Compound & Space group & Case & Functional & Remark & Result & measured \\
\hline
Pb2ZrTiO6 & P4mm & - & SCAN & doubtful & conduction-band effective mass 0.92 m_e & - \\
Li2TaNbO6 & R-3 & +1% uniaxial strain along [11-20] & DFT-PBEsol & - & volume per atom 11 Å3/atom & - \\
Ta$_3$WC$_4$ & C2/m, #12 & C2/m chemical order, 46% hetero-pairs & PW91 & doubtful: it includes the strain energy of another functional's geometry & E − E(C2/m order, 42% unlike pairs) -2.306 meV/atom & - \\
Zn4SnSiO8 & I-4 & - & DFT-r2SCAN & without LO-TO splitting & maximum zone-center phonon frequency (no LO-TO splitting) 868 cm-1 & - \\
ordered Sc$_{0.875}$Al$_{0.125}$N & C2/m, #12 & - & DFT-PBEsol & - & enthalpy of formation -2.0 eV atom⁻¹ & - \\
monoclinic hafnium oxide & - & (001) plane strained biaxially by -2% & DFT-PBE & doubtful & m$_h$* (harmonic average over directions) 2.936 m_e & - \\
CO$_2$ (carbon dioxide) & P6$_3$/mmc, #194 & - & DFT-HSE06 & - & calculated VBM–CBM gap 5.9 eV & - \\
Ga$_2$AlN$_3$ & Cc, #9 & (001) plane strained biaxially by -3% & DFT-PBE & - & maximum first-shell bond length around aluminum 1.900 Å; out-of-plane strain normal to (001) 1.218 % & - \\
h-scandium nitride & P6$_3$/mmc, #194 & wurtzite-type initial configuration & HSEsol & - & calculated E$_g$ (direct) 2.213 eV & ScN (rock-salt, Fm-3m): smallest direct gap 2.1 eV \\
MnFeCo2Ni4 & Pmm2 & - & MACE-MPA-0 (machine-learned potential) & - & volume per atom 11 Å3/atom & - \\
TiYTa$_2$O$_8$ & C2, #5 & - & DFT-r2SCAN & - & highest spin moment of any atom 0.764 Bohr magnetons & - \\
SrCdF$_4$ & R$\bar{3}$m, #166 & under 4 GPa & DFT-PBE & - & volume per atom 15 Å3/atom & - \\
ZrPtSi & F$\bar{4}$3m, #216 & - & DFT-PBEsol & - & volume per atom 19 Å3/atom & ZrPtSi (Pnma): volume 16.17 Å³/atom (295 K, diffraction) \\
SrSc$_2$NbO$_6$ & R32, #155 & under 6 GPa & DFT-PBEsol & - & relative volume variation -4.399 % & - \\
MoSeTe & - & nanosheet & DFT-PBE & doubtful & VBM depth below vacuum 4.1 eV & - \\
ordered GeS$_{0.5}$Se$_{0.5}$ & P2$_1$/m, #11 & uniaxial strain ∥ [010]: +0.75% & DFT (LDA) & - & volume per atom 20 Å3/atom & - \\
SrZn2Ga2 & P4/nmm & - & DFT-PBEsol & - & average DOS within approximately ±0.2 eV of the Fermi level 0.352 states/eV per atom & - \\
FeGa$_2$Te$_4$ & P$\bar{4}$2m, #111 & - & PET-OMat-S (machine-learned potential) & not the ground state & volume per atom 31 Å3/atom & - \\
ordered Sn$_{0.25}$Ge$_{0.25}$Si$_{0.5}$O$_2$ & Cmm2, #35 & - & revTPSS & doubtful: it includes the strain energy of another functional's geometry & enthalpy of formation -2.1 eV atom⁻¹ & - \\
ordered Sc$_{0.25}$In$_{0.25}$Al$_{0.5}$N & P$\bar{4}$2m, #111 & - & DFT-PBEsol & - & crystal density 4.480 g/cm^3; mean distance to the closest neighbouring atom 1.968 Å; cell parameter a 4.589 Å; unit-cell edge length c 4.747 Å; average of the 4 shortest interatomic distances from the In site 2.143 Å & - \\
ordered Sn$_{0.25}$Si$_{0.25}$Ge$_{0.5}$O$_2$ & P$\bar{1}$, #2 & +1% biaxial (001) strain at constant perpendicular cell length & SevenNet-0 (machine-learned potential) & - & strain energy E$_s$ 2.869 meV/atom; average in-plane stress (σ$_{xx}$ + σ$_{yy}$)/2 (tensile > 0) 4.490 GPa & - \\
NaCl-type tin antimonide & - & uniaxial strain ∥ [001]: -1% & DFT (LDA) & - & volume per atom 27 Å3/atom & unstrained SnSb (Fm-3m): volume 28.79 Å³/atom (diffraction) \\
NiBr2 & R-3m & - & vdW-DF-C09 & - & calculated VBM–CBM gap 0.4 eV & band gap 3.5 eV (single crystal, 100 K, photoconductivity) \\
SnZnO$_2$ & P$\bar{4}$m2, #115 & - & LAK & - & average DOS within approximately ±0.2 eV of the Fermi level 0.026 states/eV per atom & - \\